Task: estimate the MACE-MPA-0 (machine-learned potential) result for B2TaNbO8 [#119].
Answer: modulus of rigidity (Hill average) 135.4 GPa, E_VRH 341.4 GPa, frequency of the highest optical mode at Γ in the computed cell 939.9 cm-1, ΔE_mix vs. I41/amd BNbO4 and I41/amd BTaO4 -0.783 meV per atom, Hill-averaged Poisson ratio 0.261 and polycrystalline longitudinal sound velocity 8.073 km/s

Task: estimate the DFT (PBEsol) result for RuNi2Si6 [#71].
Answer: near-Fermi-level density of states (DOS, window half-width ≈ 0.4 eV) 0.246 states/eV per atom

Q: What does DFT (PBE) give for Hf3TiNb2N6 [#12]?
A: The computed E_g is 0.00 eV.

Task: estimate the PW91 result for an As substitutional on S (site 2 of 2) in 4H-ZnS (substituted fraction x = 1/16) (remark: doubtful: the moment doesn't fit the electron count, so bands are partly filled on this k-mesh).
Answer: computed largest energy gap near the Fermi level 1.532 eV and computed HOMO-LUMO energy gap ΔE_HL 0.000 eV
As measured, undoped ZnS (4H, P63mc) has a band gap of 3.85 eV.

Q: What does PBE+D3(BJ) give for a free-standing 2D crystal of AuScSSe [#156] (1-layer)?
A: The E_f is -0.82 eV atom⁻¹.

Task: estimate the DFT (PBEsol) result for GeSi3 [#160] (biaxial ε_∥ = +4.5% in (0001) ∥ {111}_cubic).
Answer: computed HOMO-LUMO energy gap ΔE_HL 0.130 eV

Task: estimate the DFT (PBE) result for a Nb substitutional on Ti (site 1 of 2) in TiSiC2 [#156] (substituted fraction x = 1/8) (remark: doubtful).
Answer: net μ_spin per cell 0.016 μ_B and maximum local spin moment 0.001 μ_B

Task: estimate the DFT (PBE) result for a neutral B interstitial in In [R-3m] (27-atom cell).
Answer: largest atomic shift in the host crystal 0.088 angstrom

Task: estimate the PET-OMat-S (machine-learned potential) result for a neutral Al vacancy in Ga2AlAsSb2 [P3m1] (24-atom cell, from the pure elements).
Answer: formation energy 2.30 eV

Q: What does DFT (LDA) give for a neutral Ti-on-Pt antisite (next to 1 Ge, 3 Si and 4 Ti) in Ti2Pt2GeSi [R3m] (24-atom cell) (remark: doubtful: the moment doesn't fit the electron count, so bands are partly filled on this k-mesh)?
A: The net μ_spin per cell is 3.842 μ_B and the maximum local spin moment is 0.843 μ_B.

Q: What does DFT (PBE) give for Mg substituting for Si (site 3 of 4) in SiGe [P1] (1 in 16)?
A: The energy of substitution is 1.48 eV.

Task: estimate the DFT (LDA) result for Zn substituting for Al (site 3 of 3) in Al3GaO6 [R3] (1 in 12).
Answer: computed largest energy gap near the Fermi level 4.245 eV and computed HOMO-LUMO energy gap ΔE_HL 0.000 eV
Measurements on Al3GaO6 (alloy, R-3c) find a band gap of 7.88 eV (film, XPS energy-loss onset).